First-principles data

Within HSE06, NbCr4Al3 [P4/mmm] is found to have a net moment of 1.25 μB per atom. Co5CuP [P4/mmm] was studied in HSE06, where its net moment equals 1.23 μB per atom. Within HSE06, CeSF [P4/nmm] (+1.5% biaxial strain in the (001) plane, other dimensions held) is found to have a net moment of 0.33 μB per atom. Within r2SCAN, RbCuCoTe2 [I-4m2] (on the lattice of RbCuMnTe2) is found to have a net moment of 0.58 μB per atom. Within PBEsol, Cs4CrGeBr12 [R-3m] (-1.5% uniaxial strain along [0001]) is found to have a net moment of 0.12 μB per atom. Within LDA, V2CrIr9 [P4/mmm] is found to have a net moment of 0.10 μB per atom. LuNi2 [Fd-3m] (on the lattice of ScNi2) was studied in optPBE-vdW, where its net moment equals 0.00 μB per atom. Rb2MnI6 [Fm-3m] was studied in MS1, where its net moment equals 0.33 μB per atom. Within mBEEF, MnZrF6 (manganese hexafluorozirconate) [R-3] is found to have a net moment of 0.62 μB per atom. Ag2MnF6 [C2/m] was studied in MGGAC, where its net moment equals 0.33 μB per atom. Within r2SCAN, ZrRuCoGa [P4/nmm] is found to have a net moment of 0.05 μB per atom. Ca2ScRuO6 [C2/m] was studied in PBEsol, where its net moment equals 0.29 μB per atom. Within r2SCAN, UBiTe [P4/nmm] (+2% biaxial strain in the (001) plane) is found to have a net moment of 0.93 μB per atom. Experiment gives unstrained UBiTe (P4/nmm) a saturation moment per atom of 0.7333 μB (single crystal, along c, 2 K, VSM magnetisation against field). Co3CuAl4 [P3m1] (on the lattice of Co3CuIn4) was studied in rVV10 (remark: doubtful: a control may not isolate what it is meant to, or may not be quite as described), where its net moment equals 0.47 μB per atom. CrPd3Rh5 [Imm2] was studied in r2SCAN+rVV10 (remark: doubtful), where its net moment equals 0.11 μB per atom. Within LDA (VWN), CoNi [Pmma] (at 20 GPa) is found to have a net moment of 1.12 μB per atom. In the lab, Co0.5Ni0.5 (alloy, Fm-3m) at ambient pressure shows a saturation moment per atom of 1.14 μB. Rh2Co3PtAl2 [Pmmm] was studied in HISS, where its net moment equals 0.88 μB per atom. Within vdW-DF-C09, Cs2IrF6 [Fm-3m] (+2% biaxial strain in the (111) plane) is found to have a net moment of 0.11 μB per atom. Within HISS, Mn2Ni4PtPd [Pmmm] (+2.25% biaxial strain in the (001) plane) is found to have a net moment of 1.62 μB per atom. Within r2SCAN, Mg7NiO8 [P4/mmm] is found to have a net moment of 0.12 μB per atom. MnPt3 [P4/mmm] (+2.4% biaxial strain in the (001) plane) was studied in PBEsol, where its net moment equals 0.00 μB per atom. As measured, unstrained MnPt3 (Cu3Au type, Pm-3m) has a saturation moment per atom of 1.03 μB (77 K). Within r2SCAN+rVV10, 1T-VTe2 [P-3m1] (-3% biaxial strain in the (0001) plane) is found to have a net moment of 0.45 μB per atom. Within LDA, CoRu2Ag [P4/mmm] (on the lattice of CoRu2Cu) (remark: doubtful) is found to have a net moment of 0.14 μB per atom. Within r2SCAN, Zr2VS2Se4 [P3m1] is found to have a net moment of 0.12 μB per atom. Within PBEsol, FePt5 [P4/mmm] is found to have a net moment of 0.55 μB per atom. HfFeRhIn [F-43m] (on the lattice of HfFeRhAl) was studied in SCAN, where its net moment equals 0.01 μB per atom. Co2Pd2Cu [I4mm] was studied in mBEEF, where its net moment equals 0.82 μB per atom. hexagonal CsNiF3 [P63/mmc] (spins ferromagnetic) was studied in PBEsol+U, where its net moment equals 0.40 μB per atom. Experimentally, CsNiF3 (phase not stated) has a saturation moment per atom of 0.12 μB (4.2 K, not the form ordering near 2.7 K). Pt2Ni3CoAl6 [Amm2] was studied in r2SCAN, where its net moment equals 0.09 μB per atom. Mn3Ga4 [Immm] was studied in PBEsol, where its net moment equals 1.06 μB per atom. Rb2CoF6 [Fm-3m] (-1.2% uniaxial strain along [001]) was studied in HSE06, where its net moment equals 0.11 μB per atom. Within r2SCAN, PuCo2Si2 [Fmmm] is found to have a net moment of 0.02 μB per atom.